Computed values

Compound	Symmetry	Case	Method	Volume [Å³/atom]	expt.
BaCaSbBr	R-3m	-	PET-OMat-S (machine-learned potential)	39.5	-
Ga3AlSb4	Amm2	-	r²SCAN+D3(BJ)-ATM	28.6	-
Cu₅Ge	P2/m	-	r2SCAN meta-GGA	12.0	-
Pb₄CdS₃Se₂	I4mm	under biaxial strain of +0.75% in the (110) plane	HSE06 hybrid DFT	27.0	-
CaHfN₂	P4/nmm	-	PET-OMat-S (machine-learned potential)	15.9	-
NbRh₃Ga₂	P4/mmm	-	HSE03	14.1	-
Co₄Nb₃V	I4/mmm	-	PET-OMat-S (machine-learned potential)	13.6	-
CsInRuH₆	P312	-	r²SCAN+D3(BJ)-ATM	14.4	-
Rb₂KInI₂Br₂	P2/m	-	HSE06 hybrid DFT	44.3	-
Zn₂Ge₂P₂SbAs	P1	under biaxial strain of +0.8% in the (001) plane	HSE06 hybrid DFT	22.9	-
SrCa₅O₆	C2/m	under biaxial strain of -0.5% in the (001) plane	r2SCAN meta-GGA	14.2	-
MgZrPdCu	F4̄3m	-	rev-vdW-DF2	16.8	-
FrYS2	P63/mmc	-	r2SCAN meta-GGA	29.9	-
NaZnAs	P6̄m2	-	HSE06 hybrid DFT	23.0	-
TaNi	P4/nmm	under biaxial strain of +0.75% in the (001) plane	PET-MAD-S 1.6 (machine-learned potential)	14.4	-
ZnNi₂In	P6₃/mmc	-	OFR2	13.9	-
ZrAuZn2	Fm-3m	-	rSCAN	16.5	-
zinc-blende CdSe	F-43m	-3% biaxial strain in the (110) plane	GGA-PBEsol	27.3	unstrained CdSe (P63mc): volume = 28.05 Å³/atom (diffraction)
Mg₂ScAg	P4mm	-	r²SCAN+SOC	20.8	-
gallium monophosphide	P6̄m2	-	DFT-LDA	16.7	GaP (F-43m): volume = 20.24 Å³/atom (diffraction)
LaPtGaN	P4/nmm	-	r²SCAN+SOC	17.6	-
TaVCu₆Zn₄	I4/mmm	under 15 GPa	r2SCAN meta-GGA	11.8	-
Cd₂Fe₃Si	R3̄m	-	vdW-DF-cx	13.9	-
Nb₃AuN	Pm3̄m	-	r²SCAN+D3(BJ)-ATM+SOC	15.1	-
Ba₄CdTe₅	I4/mmm	-	PET-OMat-S (machine-learned potential)	42.1	-
VCoSb	F4̄3m	under 2.5 GPa	GGA-PBEsol	15.6	-
zinc-blende AlP	F-43m	-1% uniaxial strain along [110]	r2SCAN meta-GGA	20.4	-
CoRh₂Au	I4̄m2	-	HSE06 hybrid DFT	14.7	-
Zr₂InN	R3̄m	-	HSE12s	17.3	-
CaGa3	Pm-3m	-	PET-OMat-S (machine-learned potential)	20.7	-
In₃GaB₂As₆	P3m1	-	r²SCAN-L	22.7	-
Sr₃CuAg₂As₃	R32	under 6 GPa	r2SCAN meta-GGA	22.3	-